DFT results

At the DFT-PBE level, La2LuO6Y (P21/c, #14) (+1% equibiaxial strain in (001)) shows a lattice constant a of 5.920 Å, a lattice constant b of 6.119 Å, a lattice constant c of 10.28 Å, a density of 6.955 g/cm³, a mean distance to the nearest neighbour of 2.260 Å and a shortest distance from O to its first shell of neighbours of 2.213 Å.
According to DFT-PBEsol, CsYCdSe3 (Cmcm) has a lattice constant a of 4.221 Å, a lattice constant b of 15.86 Å, a lattice constant c of 10.97 Å, a density of 5.165 g/cm³, a mean distance to the nearest neighbour of 2.816 Å and a shortest distance from Cd to its first shell of neighbours of 2.589 Å. Measurements on CsYCdSe3 (Cmcm) find a = 4.239, b = 15.819, c = 11.064 Å (153 K, diffraction, on the paper's own axes) and a density of 5.114 g/cm³ (orthorhombic, 153 K, calculated from X-ray cell).